Simulation summary

monoclinic Bi3S3ScTe3 [Pm, No. 6] by rVV10 (remark: without LO-TO splitting) -> maximum zone-center phonon frequency (no LO-TO splitting) 248 cm⁻¹
Ba2Ca2IBr7 [Cm] by r2SCAN+D3(BJ) (remark: without LO-TO splitting) -> maximum zone-center phonon frequency (no LO-TO splitting) 205 cm⁻¹
tetragonal HNaSe [I4mm, No. 107] by HSE06+BSE -> Eb^exc of the direct-exciton ground state 0.581 eV, EX (lowest bright state) 2.531 eV
tetragonal PtV [P4/mmm, No. 123], biaxial ε∥ = -1%, (001) plane by LAK -> mean atomic volume 14.2 Å3/atom [observed: unstrained PtV (P4/mmm): volume 14.08 Å³/atom (diffraction)]
tetragonal Mg3Se5Zn2 [I-4m2, No. 119] by LDA -> direction-averaged optical dielectric constant 5.796, directionally averaged long-wavelength refractive index 2.408, optical birefringence (extraordinary minus ordinary) -0.039
β-NNb2 by PBEsol -> DOS near EF (about ±0.4 eV) 0.430 states/eV per atom
orthorhombic B3P2Sb [Imm2, No. 44], at 2 GPa by r2SCAN -> longest B bond length in the first coordination shell 2.195 Å, ΔV/V0 -1.344 %
beta-HfMo2O8 [C2/c, No. 15] by HSE06 -> a 11.33 Å, b-axis length 8.012 Å, cell length c 7.453 Å, theoretical density 5.786 g/cm3, mean nearest-neighbour distance 1.816 Å, β angle of the conventional unit cell 122.3 degrees [observed: a = 11.414, b = 7.91, c = 7.439 Å (powder X-ray diffraction, on the paper's own axes)]
orthorhombic AuTi5 [Cmmm, No. 65] by PBEsol (remark: without LO-TO splitting) -> maximum zone-center phonon frequency (no LO-TO splitting) 271 cm⁻¹
rhombohedral Ni2SbSn [R-3m, No. 166] by r2SCAN (remark: doubtful: it relaxed to a cell whose proportions differ from the given one's by over 8%) -> mean atomic volume 17.8 Å3/atom
BaScSn [P4/nmm] by HISS -> mean atomic volume 34.1 Å3/atom
ZnCd3In2P2N8 [P1] by HSE06 -> calculated band gap 1.74 eV